Simulation summary

GaRhV2 (space group I4/mmm), (100)-oriented surface, t_film = 6.2 Å / HSEsol / density of electronic states g(E) within roughly 0.2 eV on either side of the Fermi level 0.594 states/eV per atom
Ti3SiO8 (space group Pm), neutral O vacancy (site 5 of 8), 24-atom cell, from the pure elements / PBEsol / energy of formation 5.29 eV
AlAu3In (space group P21/m), (010)-oriented surface, t_film = 6.4 Å / r2SCAN / specific surface energy 0.84 J/m^2
MgSr2Zn (space group R3m) / PBEsol / density of electronic states g(E) within roughly 0.4 eV on either side of the Fermi level 0.963 states/eV per atom
HfW2C2 (space group R-3m) / HSE06 / density of electronic states g(E) within roughly 0.4 eV on either side of the Fermi level 0.348 states/eV per atom
Ba2HIO (space group C2/m), (100)-oriented surface, t_film = 12.2 Å / PBEsol / CBM depth below vacuum 1.39 eV
Ag2I4Mg (space group I-42m) / PET-MAD-S 1.6 (machine-learned potential) / cell volume per atom 38.0 Å3/atom
AgF5Fr (space group C2/m) / r2SCAN+rVV10+SOC / theoretical band gap E_g 0.00 eV
Ge2Si2Sn (space group C2/m) / HSE06 / cell volume per atom 23.7 Å3/atom
Be2Ge2PSb3 (space group C2) / HSE06 / electron effective mass m* 0.28 m_0
Au4Ti3 (space group I4/mmm) / r2SCAN / density of electronic states g(E) within roughly 0.4 eV on either side of the Fermi level 0.549 states/eV per atom / spin polarisation near the Fermi level 14.43 % / largest on-site spin moment 0.555 μB
CuI2O6 (space group P21/m) / HSE06+D3(BJ) (remark: doubtful) / theoretical largest E_g near the Fermi energy 3.473 eV
HfNb2B4 (space group Immm) / r2SCAN / density of electronic states g(E) within roughly 0.2 eV on either side of the Fermi level 0.147 states/eV per atom
Co5Fe2NiPd4 (space group Cm) / PBEsol / cell volume per atom 12.1 Å3/atom
Pb3SnS4 (space group Pmn21), Se substituting for S (site 2 of 3), 1 in 16 / MACE-MPA-0 (machine-learned potential) / substitution energy E_sub -0.03 eV
AlBiO3 (space group Pcca), (001)-oriented surface, t_film = 14.7 Å / LDA (remark: doubtful: it includes the strain energy of another functional's geometry) / specific surface energy 1.72 J/m^2
wurtzite-stannite Cu2GeMnSe4 / HSE06 / theoretical largest E_g near the Fermi energy 1.070 eV / theoretical occupied-unoccupied gap 1.070 eV / largest on-site spin moment 4.506 μB [experiment: band gap = 1.48 eV]
CaMgSb2 (space group Pmmn), (100)-oriented surface, t_film = 4.4 Å / r2SCAN / specific surface energy 0.50 J/m^2
AlGaInN3 (space group Cc) / PBEsol / compression modulus 174 GPa
FePdZr2 (space group P4/mmm), (110)-oriented surface, t_film = 4.5 Å / PBEsol / net magnetization 0.00 Bohr magnetons per atom
CoFeP2Pd2 (space group P-4m2), point defect Sb_P, 1 out of 8 / r2SCAN+SOC / density of electronic states g(E) within roughly 0.4 eV on either side of the Fermi level 0.581 states/eV per atom
GeLaPRu2 (space group I4mm) / HSE06 / density of electronic states g(E) within roughly 0.2 eV on either side of the Fermi level 0.346 states/eV per atom
AsPd8Zn2 (space group Immm) / r2SCAN+SOC (remark: doubtful: it includes the strain energy of another functional's geometry) / ΔE_f -0.36 eV per atom
AlCuMg3Y3Zn (space group P-6), point defect Sc_Y, 1 out of 9 / r2SCAN / lattice parameter a 7.482 angstrom / unit-cell edge length c 4.133 angstrom / mean dopant-site bond length (CN = 11) 3.176 angstrom / atomic volume change ΔΩ/Ω_0 -1.438 %